LDA run on (Ca, V) co-doped layered hexagonal AlN with 8.33% Ca and 4.17% V on the cation sites, layers held flat, σ = 0, single SQS configuration, Al42Ca4V2N48 (remark: not checked against measurements) finished: lattice constant a = 3.328 Å, lattice constant c = 4.180 Å
r2SCAN run on orthorhombic In2PdLa in Cmcm, a < c < b finished: lattice constant a = 4.678 Å, lattice constant b = 10.830 Å, lattice constant c = 7.533 Å [experiment: a = 4.638, b = 10.743, c = 7.464 Å (X-ray diffraction, on the paper's own axes)]
r2SCAN+rVV10 run on wurtzite AlN with Sc on 27.1% of the cation sites, stress-free, one quasi-random Al35Sc13N48 cell finished: lattice constant a = 3.229 Å, lattice constant c = 5.007 Å
PBEsol run on rock salt Zn0.67Mg0.33O with uncompensated vacancies on 2.08% of the O sites, σ = 0, single SQS configuration, Zn32Mg16O47 (remark: not checked against measurements) finished: lattice constant a = 4.245 Å